Calculated properties

## orthorhombic NaBiTi2O6 [Pmm2]
TASK results
remark: doubtful
m_e*: 1.63 m₀

## cubic TaC, +3% uniaxial strain along [110]
PET-OMAD-S (machine-learned potential) results
mean atomic volume: 11.1 Å^3/atom
measured: unstrained TaC (Fm-3m): volume = 11.04 Å³/atom (diffraction)

## tetragonal SrCaSb [I4/mmm]
r2SCAN+rVV10 results
remark: doubtful
m_e*: 0.27 m₀

## monoclinic Cd2Zn2S3Se [Pm]
AM05 results
m_e*: 0.13 m₀

## orthorhombic Cd3Pd3Zn2 [Immm]
hybrid DFT (HSE06) results
E_f: -0.48 eV/atom

## orthorhombic MgZnS2 [Pmn21]
RS-DDH results
theoretical lowest direct bandgap: 4.337 eV

## TaCoGe [F-43m]
hybrid DFT (HSE06) results
theoretical band-gap energy: 1.76 eV

## tetragonal RbAuC2 [P4/mmm]
hybrid DFT (HSE06) results
E_f: 0.15 eV/atom

## orthorhombic AlSn3Cu2 [Fmm2], -2.4% uniaxial strain along [010]
DFT (PBEsol) results
remark: without LO-TO splitting
top zone-centre optical mode: 198 cm-1

## MgPbTi2O6 [Pmm2]
DD-RSH-CAM results
theoretical band-gap energy: 5.22 eV

## tetragonal Hf3MoRu2 [P4/mmm]
DFT (r2SCAN) results
minimum optical phonon frequency ω_min at the Γ point (imaginary modes negative): 75.88 cm-1

## monoclinic In3Ga2As4P [Cm]
SCAN+rVV10 results
remark: doubtful: the cell isn't fully relaxed
mean atomic volume: 25.2 Å^3/atom

## rhombohedral Cd4ZnSTe4 [R3m], -1% biaxial strain in the (11-20) plane
DFT (PBEsol) results
total energy per atom referenced to zero strain: 1.446 meV per atom
avg. in-plane stress (+ = tension): -0.750 GPa

## orthorhombic V2CoSi2 [Immm]
PET-OMat-S (machine-learned potential) results
modulus of rigidity (Hill average): 118.0 GPa
Young's modulus (Voigt–Reuss–Hill average): 294.0 GPa
VRH Poisson's ratio: 0.246
v_L (polycrystal): 7.830 km s⁻¹
polycrystalline transverse sound velocity: 4.545 km s⁻¹
θ_D^el: 645.0 K

## cubic Ca3Al [Pm-3m]
WC results
remark: doubtful
DOS within ~0.2 eV of E_F: 1.388 states/eV per atom

## WMoRh6 [P-6m2]
r2SCAN+SOC results
DOS within ~0.2 eV of E_F: 0.772 states/eV per atom

## tetragonal InAsO4 [I-4]
DFT (r2SCAN) results
remark: doubtful
harmonic mean of the directional hole effective masses: 4.261 m₀

## tetragonal Cd5Se2Te3 [I-4m2]
r2SCAN+D4 results
remark: doubtful: it includes the strain energy of another functional's geometry
E_f: -0.60 eV/atom

## tetragonal Sr4CaS5 [I4/mmm]
r2SCAN+D4 results
harmonic mean of the directional hole effective masses: 0.567 m₀

## OsGaTl [I4mm]
DFT (r2SCAN) results
E_f: 0.45 eV/atom

## Hf2TiPt9 [P-3m1], -0.75% biaxial strain in the (0001) plane
DFT (r2SCAN) results
lattice parameter a: 5.588 Å
lattice constant c: 6.925 Å
theoretical density: 19.16 g/cm3
mean distance to the closest neighbouring atom: 2.783 Å
shortest Hf nearest-neighbour distance: 2.794 Å
longest Hf–X distance (X = first-shell neighbor): 2.831 Å

## Rb2AlH5 [P4/mmm]
DFT (r2SCAN) results
harmonic mean of the directional hole effective masses: 1.025 m₀

## Hf3ZrAu4Al4 [Imm2]
MACE-MPA-0 (machine-learned potential) results
E_f: -0.57 eV/atom

## hexagonal BN [P-6m2], +1.5% uniaxial strain along [0001]
GFN1-xTB (tight binding) results
total energy per atom referenced to zero strain: 0.067 meV per atom
uniaxial stress (tension positive): 0.145 GPa